Computed values

- SnGeO3 [R32]: MACE-MPA-0+D3(BJ) (machine-learned potential) formation energy -1.45 eV per atom
- LiCrTiO4 (lithium chromium titanate) [Imma], ε_biax = +0.8% in the (010) plane: rigid-ion Morse (force field) cell volume per atom 10.7 Å³ per atom
- C4Ge2HfSi5 [Pmm2], ε_biax = +1.6% in the (100) plane: PBE theoretical VBM–CBM gap 0.00 eV
- CdCuAl2 [P-3m1]: PBEsol mass per unit volume 5.270 g/cm³, ⟨d_NN⟩ 2.499 Å, cell parameter a 3.998 Å, c 5.234 Å, average of the 8 shortest interatomic distances from the Cd site 2.834 Å
- ordered ReS1.5Te0.5 [Imm2]: PBE+D3(BJ) mass per unit volume 8.910 g/cm³, ⟨d_NN⟩ 2.440 Å, cell parameter a 3.122 Å, b lattice parameter 25.75 Å, c 5.527 Å, average of the 6 shortest interatomic distances from the Re site 2.493 Å
- gamma-molybdenum monocarbide [P-6m2]: BLYP cell volume per atom 10.9 Å³ per atom
- Al4As3Sb [R3m], +1% biaxial strain in the (0001) plane: PBE+D3(BJ) cell volume per atom 24.8 Å³ per atom
- Au2Sr [P6/mmm], ε_biax = -1% in the (0001) plane: PBE strain component in the direction normal to (0001) 1.361 %
- K4PtPdF12 [R-3m]: PBE CBM effective mass 3.89 m0
- STe2Zn3 [I4/mmm]: PBEsol density of states N(E) averaged over approximately E_F ± 0.2 eV 0.256 states/eV per atom
- cubic PbHfO3 [Pm-3m]: LDA theoretical VBM–CBM gap 2.36 eV; vs experiment: PbHfO3 (perovskite, Pbam): band gap = 3.4 eV (optical measurement)
- Ta2Se5 [Cmmm]: r2SCAN+rVV10 (remark: doubtful: it includes the strain energy of another functional's geometry) formation energy -0.44 eV per atom
- B5GaN3Sb3 [P-6m2]: rev-vdW-DF2 density of states N(E) averaged over approximately E_F ± 0.4 eV 0.245 states/eV per atom
- GeLi2O6Te [R3]: GW (G0W0@PBE) theoretical VBM–CBM gap 3.41 eV; vs experiment: band gap = 4.65 eV (powder, diffuse reflectance)
- Cu6TiW [Pmm2]: r2SCAN mass per unit volume 10.10 g/cm³, ⟨d_NN⟩ 2.526 Å, cell parameter a 4.233 Å, b lattice parameter 5.530 Å, c 4.307 Å, average of the 12 shortest interatomic distances from the W site 2.612 Å
- Hg2ZnSTe2 [P3m1]: PBE cell volume per atom 31.1 Å³ per atom
- L12 Fe3Pt [Pm-3m], ε_biax = -2.4% in the (001) plane: MACE-MPA-0 (machine-learned potential) energy difference ΔE with respect to the unstrained lattice 6.240 meV per atom, avg. in-plane stress (+ = tension) -3.741 GPa
- LiLaIn6 [P4/mmm], +1% uniaxial strain along [110]: PBEsol (remark: doubtful: the k-mesh, or the interpolation on it, may be too coarse) cell parameter a 4.660 Å, c 8.942 Å, mass per unit volume 7.140 g/cm³, ⟨d_NN⟩ 3.154 Å, minimum distance from La to its nearest neighbors 3.270 Å, mean transverse normal strain -0.394 %
- TaNbC2 [P-6], on the lattice of TaNbN2: PBEsol ⟨d_NN⟩ 2.113 Å, average of the 5 shortest interatomic distances from the C site 2.132 Å
- CdO2Sn [P4mm]: PBE+D3 (remark: doubtful: it includes the strain energy of another functional's geometry) formation energy -1.02 eV per atom
- KRbMn2F6 [Fm-3m], +1.5% biaxial strain in the (001) plane: PBE magnetic moment per atom 0.00 Bohr magnetons per atom
- cubic antiperovskite lithium oxychloride: HSE06 theoretical min. direct gap 6.460 eV
- FePd [Pm-3m], at 3 GPa: PBEsol (remark: not the ground state) cell parameter a 2.984 Å, mass per unit volume 10.14 g/cm³, ⟨d_NN⟩ 2.585 Å, minimum distance from Fe to its nearest neighbors 2.585 Å, longest Fe bond length in the first coordination shell 2.585 Å, volume change -1.549 %
- Hg3MgS3Se [Pm], ε_biax = +2% in the (001) plane: SevenNet-0 (machine-learned potential) cell volume per atom 27.4 Å³ per atom
- Hf5N6Zr [P2/m]: PBE density of states N(E) averaged over approximately E_F ± 0.4 eV 0.288 states/eV per atom
- SnMgO2 [Imma], +3% biaxial strain in the (001) plane: HSE06 theoretical VBM–CBM gap 2.44 eV
- AuLi2Sn [F-43m], under 5 GPa pressure: r2SCAN+SOC (remark: without LO-TO splitting) highest phonon wavenumber at q = 0 (without LO–TO splitting) 373 cm-1
- Cd2S3SeZn2 [P3m1], +1.5% [0001] uniaxial strain: MACE-MPA-0 (machine-learned potential) cell volume per atom 24.3 Å³ per atom
- SnSiC2 [P3m1], P3m1 order with 38% unlike pairs: PBE (remark: doubtful: it includes the strain energy of another functional's geometry) formation energy 0.43 eV per atom
- BCZr2 [P4/mmm]: MACE-MPA-0 (machine-learned potential) C44 118.2 GPa, Poisson's ratio (Voigt–Reuss–Hill average) 0.243, isotropic aggregate V_P 7.892 km s⁻¹, speed of sound (shear waves, polycrystal) 4.598 km s⁻¹, Debye temperature derived from elastic moduli 629.4 K
- HfTi3O8 [P2/m]: PBEsol cell parameter a 4.639 Å, b lattice parameter 3.019 Å, c 9.286 Å, mass per unit volume 5.746 g/cm³, ⟨d_NN⟩ 1.970 Å, cell angle beta (conventional cell) 90.12 deg
- Al2O3 (alumina) [R3m]: PBEsol cell parameter a 3.017 Å, c 17.32 Å, mass per unit volume 3.720 g/cm³, ⟨d_NN⟩ 1.868 Å; vs experiment: Al2O3 (R-3c): density = 3.9 g/cm³ (Dupont fibre)